Calculated properties

- BaCaGa (space group I4mm): r²SCAN volume 36 A^3/atom
- IrSn3Y (space group I4mm, tetragonal): r²SCAN volume 25 A^3/atom
- MgSr8 (space group I4/mmm, tetragonal): r²SCAN volume 52 A^3/atom
- As4Co7 (space group Amm2, orthorhombic): r²SCAN volume 12 A^3/atom
- InPPd5 (space group P4/mmm, tetragonal): r²SCAN volume 16 A^3/atom
- LaNiZn (space group C2/m, monoclinic): r²SCAN volume 20 A^3/atom
- Li4Ce3USe8 (space group R-3m): r²SCAN volume 25 A^3/atom
- In2Sn2Bi (space group I4/mmm): r2SCAN+rVV10 volume 28 A^3/atom
- Cl3Hg2In2 (space group P-1, triclinic): r2SCAN+rVV10 volume 28 A^3/atom
- LiBaLaTe3 (space group Cmcm): r2SCAN+rVV10 volume 34 A^3/atom
- TlPbAcBr6 (space group P42nm): r2SCAN+rVV10 volume 41 A^3/atom
- Fe8Sc3V (space group R3m, rhombohedral): r²SCAN volume 14 A^3/atom
- Ge2Mn6P (space group P-62m, hexagonal): r²SCAN volume 13 A^3/atom
- Ce2K2S6U (space group C2/m, monoclinic): r2SCAN+rVV10 volume 30 A^3/atom
- CuGa2Sr3 (space group Pnma, orthorhombic): r²SCAN volume 30 A^3/atom
- S4SbTl3 (space group P-1, triclinic): r2SCAN+rVV10 volume 28 A^3/atom [experiment: S4SbTl3 (P1): volume = 27.74 Å³/atom (diffraction)]